First-principles data

compound; symmetry; system; method; volume [Å³/atom]; experimental value
ordered ZnS0.25Se0.5Te0.25; I-4; -; r²SCAN; 23.3; -
CsLu2F7; Cmmm; -; optB88-vdW; 17.1; -
TiTa2WN4; P3m1; -; r2SCAN+SOC; 10.3; -
V; Pm-3n; -; HSE06; 13.3; V (Im-3m): volume 13.89 Å³/atom (diffraction)
SrLa2O2F4; I4/mmm; -; r²SCAN; 14.9; -
SrHfO3; Cmcm; -; MACE-MPA-0+D3(BJ) (machine-learned potential); 13.5; -
Sc4BSe3; Cmmm; -; HSE06; 19.0; -
K3RbBeSb2; R3m; -; GGA-PBEsol; 40.3; -
TaNbCo3Cu; R3m; +1.5% biaxial strain in the (0001) plane; HSE06; 12.9; -
TaAu2; I4/mmm; -; r2SCAN+rVV10; 17.2; -
LaHf2Al4; I4/mmm; -; HSE06; 21.3; -
Zr4CN2O; P2/m; -; LDA; 11.9; -
InAl6Sb3As4; C2/m; P = 8 GPa; r2SCAN+SOC; 19.3; -
ordered Cd0.5Zn0.5Se0.25S0.75; C2; -; HISS; 22.9; -
RhPt2Sn; P4/mmm; -; r2SCAN+rVV10; 15.7; -
Ca2NH; P-3m1; -; GGA-PBEsol; 15.7; Ca2NH (Fd-3m): volume 16.28 Å³/atom (293 K, diffraction)
BaSrMn2Sn2Sb2; Amm2; -; MACE-MPA-0 (machine-learned potential); 28.2; -
HfMoTi2Si4; Pm; -; AM05; 14.8; -
ordered In0.2Al0.8N; R-3m; P = 12 GPa; r²SCAN; 8.7; -
Cs2S; Fm-3m; -; r²SCAN; 45.4; Cs2S (Pnma): volume 39.93 Å³/atom (diffraction)
ordered In0.2Ga0.8P0.8Sb0.2; Cm; -; N12; 22.3; -
ordered W0.75Mo0.25; R-3m; -; HISS; 15.6; -
Ca4AsSbO; I4mm; (100) biaxial strain, ε = -0.8%; r2SCAN+D3(BJ); 23.5; -
Ga2Al2As3Bi; Cmm2; -; GFN1-xTB (tight binding); 26.2; -